First-principles data

Calculations on InGa<sub>3</sub>N<sub>4</sub> (P6<sub>3</sub>mc, No. 186) with PBE+D3 yield a calculated widest gap near the Fermi level of 1.170 eV and a calculated gap between filled and empty levels of 1.170 eV. Experiment gives InGa3N4 (alloy, P63mc) a band gap of 2.55 eV (film, 105 nm, 295 K, optical transmission).

Calculations on the (11-20) surface of BiRuO3 (R3c) (11.6 Å film) with MACE-MPA-0 (machine-learned potential) yield a surface energy of 0.85 J/m2.

Calculations on the CaMgGe (110) surface (F-43m, No. 216) (19.2-Å-thick slab) with PBE yield an electron affinity of 3.02 eV.

With optB88-vdW, we obtain for Si<sub>3</sub>C<sub>5</sub> (P-43m, No. 215) an energy of mixing from C and Si in the Fd-3m structure of 129.5 meV/atom.

With PBEsol, we obtain for the B2 nickel monoaluminide (110) surface (8.1-Å-thick slab) a surface energy of 1.80 J/m2.

With PBEsol, we obtain for an antimony dopant on a titanium site (Sb<sub>Ti</sub>) in TiSiC<sub>2</sub> (P6<sub>3</sub>mc, No. 186) (Sb doping level: 25%) (remark: doubtful) a mean distance from the doped site to its 4 nearest neighbours of 2.167 Å.

With PBE, we obtain for a neutral indium-on-aluminum antisite defect (In<sub>Al</sub>) (site 2 of 4) in In<sub>2</sub>Al<sub>4</sub>NAs<sub>5</sub> (P3m1, No. 156) (pure-element reservoirs, 36-atom supercell) (remark: doubtful: it includes the strain energy of another functional's geometry) a formation energy of 0.88 eV.

Calculations on a neutral Al vacancy (next to 4 As) in Al3As2Sb (P3m1) (24-atom cell) with PBEsol yield a mean outward shift of the defect site's first shell of neighbours of -0.192 Å and a largest shift of a host atom of 0.226 Å.

Calculations on a sheet of SnSb2Se2Te2 (R3m) (1 layer) with LDA yield a calculated smallest direct gap of 0.551 eV.

With LDA, we obtain for the hcp magnesium (0001) surface (P6<sub>3</sub>/mmc, No. 194) (15.4-Å-thick slab) (remark: doubtful: the k-mesh, or the interpolation on it, may be too coarse) a density of states within about 0.2 eV of the Fermi level of 0.467 states/eV per atom.

With PBEsol, we obtain for BaSi<sub>2</sub> (barium disilicide) (P6/mmm, No. 191) a density of states within about 0.4 eV of the Fermi level of 0.528 states/eV per atom.

With LDA, we obtain for a free-standing 2D crystal of 2H-molybdenum ditelluride (1-layer slab) a calculated smallest direct gap of 1.249 eV. Experiment gives bulk MoTe2 (P63/mmc) a smallest direct gap of 1.06 eV (spectroscopic ellipsometry).

Calculations on In4SbAsP2 (P-42m) with PBE+D3(BJ) yield a formation energy of -0.12 eV/atom.

With HSEsol, we obtain for the Cu<sub>2</sub>GaAlO<sub>4</sub> (001) surface (Pnnm, No. 58) (5.8-Å-thick slab) a calculated band gap of 2.57 eV. As measured, bulk CuAl0.5Ga0.5O2 (alloy, R-3m) has a band gap of 2.84 eV (optical absorption).

Calculations on the BAl<sub>2</sub>P<sub>2</sub>As (100) surface (Imm2, No. 44) (5.5-Å-thick slab) with PBEsol yield a surface energy of 1.04 J/m2.

With r²SCAN, we obtain for a lead dopant on an aluminum site (Pb<sub>Al</sub>) in GaAlO<sub>3</sub> (R3c, No. 161) (1 out of 8) a net spin moment of the cell of 1 μB and a largest spin moment on one atom of 0.140 μB.

With PBEsol, we obtain for the (10-10) surface of In5AlN6 (P31m) (5.2 Å film) an ionization energy of 5.07 eV.

Calculations on dhcp potassium with PBE yield a density of states within about 0.2 eV of the Fermi level of 0.796 states/eV per atom and a mean Fermi velocity of 7.773 10⁵ m/s.

Calculations on a neutral vacant silicon site (Va<sub>Si</sub>) (site 2 of 6) in Si<sub>6</sub>Ge<sub>5</sub>Sn (P3m1, No. 156) (36-atom host supercell) with LDA (remark: doubtful) yield a net spin moment of the cell of 0.190 μB and a largest spin moment on one atom of 0.028 μB.

With PBEsol, we obtain for a neutral vacant phosphorus site (Va<sub>P</sub>) (site 2 of 4) in In<sub>5</sub>GaP<sub>4</sub>As<sub>2</sub> (P1, No. 1) (24-atom host supercell) a mean outward shift of the defect site's first shell of neighbours of -0.188 Å and a largest shift of a host atom of 0.497 Å.

With LDA (VWN), we obtain for B2 MnPd (Pm-3m) (remark: not the ground state; doubtful) a mean Fermi velocity of 4.621 10⁵ m/s.

Calculations on NiAl7 (Fmmm) with PET-OMat-S (machine-learned potential) yield a volume of 15.2 Å³/atom.

Calculations on a neutral phosphorus-on-nickel antisite defect (P<sub>Ni</sub>) (11-fold site) in Ni<sub>2</sub>P (dinickel phosphide) (P31m, No. 157) (27-atom cell, P-rich growth conditions) with PBE yield a formation energy of 1.68 eV.

Calculations on the (010) surface of W4Mo (Fmmm) (6.7 Å film) with PBEsol yield a work function of 4.94 eV.

Calculations on Cu substituting for Pd in PdPb2 (I4/mcm) (1 in 8) with WC (remark: doubtful: it includes the strain energy of another functional's geometry) yield a substitution energy of 0.93 eV.

Calculations on the NaNbS<sub>2</sub> (10-10) surface (P6<sub>3</sub>/mmc, No. 194) (11.8-Å-thick slab) with PBE yield a work function of 4.10 eV.

Calculations on Zn<sub>3</sub>CdO<sub>4</sub> (P-43m, No. 215) with PBE yield a formation energy of -1.29 eV/atom.

Calculations on the NbWCr<sub>2</sub>N<sub>2</sub> (100) surface (P4/nmm, No. 129) (6.0-Å-thick slab) with PBE (remark: doubtful) yield a density of states within about 0.2 eV of the Fermi level of 0.658 states/eV per atom.

With LDA, we obtain for the pyrite copper disulfide (001) surface (5.7-Å-thick slab) a work function of 5.38 eV.

Calculations on MgCdO<sub>2</sub> (P3m1, No. 156) with PBEsol yield a hole mass (harmonic mean over directions) of 0.636 m_e.

With PBEsol, we obtain for a selenium dopant on an arsenic site (Se<sub>As</sub>) (site 3 of 3) in Al<sub>2</sub>AsSb (P1, No. 1) (1 out of 6) a calculated gap between filled and empty levels of 0.000 eV.

Calculations on the Fe<sub>5</sub>Co<sub>2</sub>Ni<sub>3</sub> (110) surface (P2/m, No. 10) (4.3-Å-thick slab) with PET-OMat-S (machine-learned potential) yield a surface energy of 2.25 J/m2.